DFT results

Q: What does MACE-MPA-0 (machine-learned potential) give for AuRhO2 (P6_3/mmc)?
A: The Hill shear modulus is 45.07 GPa, the Hill Young's modulus EH is 122.2 GPa, the C11 is 182.5 GPa, the C12 is 107.7 GPa, the C13 is 102.1 GPa and the C33 is 314.5 GPa.

Q: What does HSE06 give for CuInSe2 (I-42m)?
A: The Hill shear modulus is 7.59 GPa, the Hill Young's modulus EH is 20.33 GPa, the C11 is 35.00 GPa, the C12 is 25.16 GPa, the C13 is 11.64 GPa and the C33 is 28.70 GPa.
As measured, CuInSe2 (I-42d) has a shear modulus of 21.81 GPa (polycrystal, 295 K, from pulse-echo speeds of sound). As measured, CuInSe2 (chalcopyrite, I-42d) has a Young's modulus of 68.8 GPa (ultrasound).

Task: estimate the r²SCAN result for SrTiNiAs2 (I-4m2).
Answer: Hill shear modulus 29.76 GPa, Hill Young's modulus EH 78.29 GPa, ν (Hill average) 0.316, longitudinal sound velocity vl (polycrystalline) 4.430 km s⁻¹, polycrystalline transverse sound velocity 2.300 km s⁻¹ and θD from the mean sound velocity 280.9 K

Task: estimate the MACE-MPA-0 (machine-learned potential) result for TaPbSeS (C2/m).
Answer: Hill shear modulus 18.31 GPa, Hill Young's modulus EH 49.94 GPa, maximum zone-centre vibrational frequency of the computational cell 330.4 cm^-1, mixing energy relative to TaPbSe2 and TaPbS2 in the P63/mmc structure 3.684 meV/atom, ν (Hill average) 0.364 and longitudinal sound velocity vl (polycrystalline) 3.123 km s⁻¹

Task: estimate the PET-MAD-S 1.6 (machine-learned potential) result for Zr3RhPd2Al3 (P-62m) (remark: doubtful: it relaxed to a cell whose proportions differ from the given one's by over 8%).
Answer: Hill shear modulus 40.05 GPa, Hill Young's modulus EH 109.7 GPa, C11 185.6 GPa, C12 94.59 GPa, C13 135.7 GPa and C33 165.7 GPa

Q: What does PET-OMat-S (machine-learned potential) give for Al2InAs3 (Cmc21)?
A: The Hill shear modulus is 33.35 GPa, the Hill Young's modulus EH is 84.43 GPa, the mixing energy relative to InAs and AlAs in the P63mc structure is 1.971 meV/atom, the ν (Hill average) is 0.266, the Vickers hardness (empirical model) is 5.035 GPa and the longitudinal sound velocity vl (polycrystalline) is 4.931 km s⁻¹.

Q: What does PBEsol give for Cd3Zn2Te4Se (Cm)?
A: The Hill shear modulus is 17.49 GPa, the Hill Young's modulus EH is 46.57 GPa, the maximum zone-centre vibrational frequency of the computational cell is 199.5 cm^-1, the mixing energy relative to Cd3Zn2Se5 and Cd3Zn2Te5 in the Cm structure is 11.81 meV/atom, the ν (Hill average) is 0.332 and the longitudinal sound velocity vl (polycrystalline) is 3.457 km s⁻¹.

Task: estimate the PET-OMAD-S (machine-learned potential) result for Sr3Cu2Ga7 (C2/m).
Answer: Hill shear modulus 38.55 GPa, Hill Young's modulus EH 94.11 GPa, ν (Hill average) 0.221, longitudinal sound velocity vl (polycrystalline) 4.168 km s⁻¹, polycrystalline transverse sound velocity 2.496 km s⁻¹ and θD from the mean sound velocity 304.8 K